Computed values

In the lab, Si0.5Ge0.5 (diamond-type random alloy, Fd-3m) shows a highest zone-centre phonon of 490 cm⁻¹ (film, 300 K, Raman scattering). zinc-blende Si₀.₅Ge₀.₅ (-1.2% biaxial strain parallel to (110)) was studied in GGA-PBE (remark: without LO-TO splitting), where its highest-frequency Γ mode without LO–TO splitting equals 412 1/cm.
trigonal AsCaIZn in P3m1 was studied in PET-MAD-S 1.6+D3(BJ) (machine-learned potential) (remark: without LO-TO splitting), where its highest-frequency Γ mode without LO–TO splitting equals 280 1/cm.
Within GGA-PBE, Ag2CdPb in Pmm2 (remark: without LO-TO splitting) is found to have a highest-frequency Γ mode without LO–TO splitting of 121 1/cm.
Within GGA-PBEsol, tetragonal Ba₃Cl₂In₂O₅ in I4/mmm (remark: without LO-TO splitting) is found to have a highest-frequency Γ mode without LO–TO splitting of 692 1/cm.